As measured, LiCl (Fm-3m) has a volume of 17.00 Å³/atom (diffraction). lithium chloride (LiCl) in I4/mmm, #139 was studied in r2SCAN+D3(BJ), where its cell volume per atom equals 19.3 Å³ per atom. MgZnS2 in R3m was studied in PBEsol, where its cell volume per atom equals 20.9 Å³ per atom. Experimentally, Si (Fd-3m) has a volume of 20.02 Å³/atom (298 K, diffraction). hexagonal diamond Si was studied in LDA, where its cell volume per atom equals 19.6 Å³ per atom. Within PBEsol, TiTa2NbC4 in Cmmm is found to have a cell volume per atom of 10.7 Å³ per atom.